Computed values

Crystal, Space group, Case, measured, Method, Remark, Energy of formation [eV per atom]
rhombohedral Ti2CN, R-3m, -, -, PBEsol, doubtful: it includes the strain energy of another functional's geometry, -1.4
tetragonal TiVO4, P-421m, -, -, PBEsol, -, -2.8
Pd2TeSeS2, -, sheet, -, PBE, -, -0.3
trigonal Li2ZnSi3, P3m1, -, -, PBE, -, -0.1
orthorhombic Ti2CSi, Pmn21, -, -, PW91, doubtful: it includes the strain energy of another functional's geometry, -0.5
trigonal Ta3NbV2N6, P321, -, -, vdW-DF-cx, doubtful: it includes the strain energy of another functional's geometry, -1.3
CdAgAsO4, Cmcm, -, -, PBEsol, -, -1.0
orthorhombic TiSnS4, Imma, -, -, LDA, -, -1.0
tetragonal TiNbCN, I-4m2, -, -, PET-MAD-S 1.6 (machine-learned potential), -, -1.3
monoclinic ordered Ge0.75Si1.25C, Pm, -, -, rSCAN, doubtful: it includes the strain energy of another functional's geometry, 0.6
triclinic Sn5Pb3S2Se2Te4, P1, -, -, MACE-MPA-0 (machine-learned potential), -, -0.4
orthorhombic Cd3SSe2, Imm2, -, -, MACE-MPA-0 (machine-learned potential), -, -0.6
orthorhombic IrPtSi2, Pmn21, -, -, PET-OMat-S (machine-learned potential), -, -0.7
monoclinic As2Se3, P21/c, -, "formation enthalpy -85.9 kJ/mol (at 298 K, by fluorine combustion calorimetry)", PBE+D3(BJ), -, -0.1
Na3CuO2, R-3c, -, -, PBE, -, -1.1
monoclinic ordered Sc0.8Al0.2N, C2/m, -, -, PBEsol, -, -1.9
orthorhombic PtSi, Pnma, -, formation enthalpy -120 kJ/mol (298.15 K), RPBE, doubtful: it includes the strain energy of another functional's geometry, -0.6
cubic Ba2LaPO6, Fm-3m, -, -, revPBE, -, -2.5
L1₁-ordered PtCu, -, -, -, r2SCAN, doubtful: it includes the strain energy of another functional's geometry, -0.2
B6N3AsP2, P31m, -, -, revPBE, -, 0.0
hexagonal PtAu, P-6m2, -, -, r2SCAN+rVV10, -, 0.0
cubic Cu4OSe, P-43m, -, -, PBEsol, -, -0.1
orthorhombic GaScAlBN4, Aem2, -, -, PBE, -, -1.0
marcasite-type FeP2, -, -, formation enthalpy -52.8 kcal/mol (298 K), PW91, doubtful: it includes the strain energy of another functional's geometry, -0.6